Computed values

SrCaH4, (010)-cut slab, around 14 Å in thickness, indices relative to the ordered structure's axes, outermost H exchanged for Br
functional: DFT-PBEsol
calculated Eg^dir: 3.255 eV

BiSbSeTe2 in R3m
functional: DFT-HSE06
remark: doubtful: the step to a band edge, which was taken from another method's bands, may not hold here
calculated Eg^dir: 0.202 eV

GeSiO4 in P21/c, (001) surface, 4.7 Å film
functional: PBE+D3(BJ)
calculated Eg^dir: 4.255 eV

K2TiF6 in P-3m1, No. 164, (10-10)-oriented surface, slab thickness = 19.8 Å
functional: r²SCANh
calculated Eg^dir: 6.566 eV

InBr in Cmcm, sheet, 1 layer
functional: DFT (LDA)
calculated Eg^dir: 2.433 eV
measured: bulk InBr (Cmcm): smallest direct gap 2.33 eV (2 K, polarised reflection)

Bi3SbTe6 in Pm, No. 6, two-dimensional (2D) nanosheet, 2L
functional: HSE06@PBE
calculated Eg^dir: 0.935 eV

PbSn4Te5 in I4/mmm, No. 139
functional: RPBE
calculated Eg^dir: 0.368 eV

zinc-blende AlP
functional: DFT-HSE06
calculated Eg^dir: 4.027 eV
measured: smallest direct gap 3.6 eV (cubic, 4.2 K, at Γ point)

InGaSSe in R3m, sheet, 2 layers
functional: DFT-r2SCAN
calculated Eg^dir: 1.591 eV

BiSbS3 in C2/m, No. 12
functional: DFT (LDA)
remark: doubtful: the gap is so narrow that the bands may be crossed or inverted
calculated Eg^dir: 0.122 eV

GeSc2Te4 in I-4m2, No. 119, (100)-oriented surface, slab thickness = 14.6 Å
functional: DFT-PBE
calculated Eg^dir: 0.603 eV

berndtite (SnS2) in P-3m1, No. 164, two-dimensional (2D) nanosheet, 4L
functional: PBE0@PBE
calculated Eg^dir: 3.180 eV
measured: bulk SnS2 (CdI2 type (C6), P-3m1): smallest direct gap 2.88 eV (direct transition, optical absorption)

GeSi2C2Sn in P3m1, No. 156, (11-20)-oriented surface, slab thickness = 5.2 Å
functional: DFT (LDA)
remark: doubtful: the gap is so narrow that the bands may be crossed or inverted
calculated Eg^dir: 0.073 eV

c-Si, (001)-oriented surface, 8.2 Å layer with hydrogen surface passivation
functional: DFT-HSE06
calculated Eg^dir: 2.183 eV
measured: bulk Si (Fd-3m): smallest direct gap 3.4 eV (298 K, at Γ)

moganite (SiO2), (001)-oriented surface, slab thickness = 10.3 Å
functional: TPSS
calculated Eg^dir: 2.235 eV
measured: bulk SiO2 (P42/mnm): optical gap 8.75 eV (single crystal, 290 K, optical absorption threshold)

BiSb3Se6 in Cm, sheet, 2 layers
functional: HSE06@PBE
calculated Eg^dir: 0.749 eV

zinc-blende SnC in F-43m, (110) surface, 7.2 Å film, hydrogen-capped
functional: DFT-PBE
calculated Eg^dir: 2.047 eV

zinc-blende BP in F-43m, No. 216
functional: DFT-PBEsol
calculated Eg^dir: 3.381 eV
measured: BP (F-43m): smallest direct gap 4.25 eV (film, photo- and electroreflectance)

In2GaAlN4 in R3m, No. 160, (11-20)-oriented surface, slab thickness = 6.7 Å
functional: DFT-PBEsol
calculated Eg^dir: 0.955 eV

AlTaO4 in I-4m2, No. 119, (100)-oriented surface, slab thickness = 7.6 Å
functional: DFT (LDA)
calculated Eg^dir: 3.297 eV

HfSiC2 in P3m1, No. 156, (11-20)-oriented surface, slab thickness = 10.0 Å
functional: HSE06@PBE
calculated Eg^dir: 2.072 eV

InGa2P2As in Imm2, No. 44, (100)-oriented surface, slab thickness = 4.0 Å
functional: DFT-PBEsol
calculated Eg^dir: 1.815 eV

InI in Cmcm, No. 63, (010)-oriented surface, slab thickness = 18.6 Å
functional: DFT-r2SCAN
calculated Eg^dir: 1.879 eV

Ga4AlPAs4 in Imm2, (100) surface, 8.0 Å film
functional: DFT-PBEsol
calculated Eg^dir: 0.977 eV

Ge3Si in Imm2, No. 44, (010)-oriented surface, 19.6 Å layer with hydrogen surface passivation
functional: DFT-r2SCAN
calculated Eg^dir: 0.566 eV

BaMgC2O6 in R-3m, (11-20) surface, 10.2 Å film
functional: HSE06@PBE
calculated Eg^dir: 5.843 eV

β-Cu2HgI4 in I-42m, (101) surface, 16.2 Å film
functional: DFT-r2SCAN
calculated Eg^dir: 1.111 eV
measured: Cu2HgI4 (I-42m): band gap 1.96 eV (film, optical measurement)

scheelite-type PbWO4
functional: PBE0@PBE
calculated Eg^dir: 5.303 eV
measured: band gap 3.9 eV (scheelite)

GeSi3H, sheet
functional: HSE06@PBE
calculated Eg^dir: 1.289 eV

WMoSeTe3 in P21/m, No. 11, two-dimensional (2D) nanosheet, 1L
functional: optB88-vdW
calculated Eg^dir: 1.177 eV

Ba2Sn in Pnma, No. 62, (010)-oriented surface, slab thickness = 11.4 Å
functional: HSE03
calculated Eg^dir: 0.346 eV

Ga5P4As in R3m, No. 160, (11-20)-oriented surface, slab thickness = 5.8 Å
functional: PBE+D3
calculated Eg^dir: 0.535 eV
measured: GaP0.8As0.2 (alloy, F-43m): smallest direct gap 2.44 eV (polycrystal, 1e+17 carriers per cm³, 300 K, electroreflectance)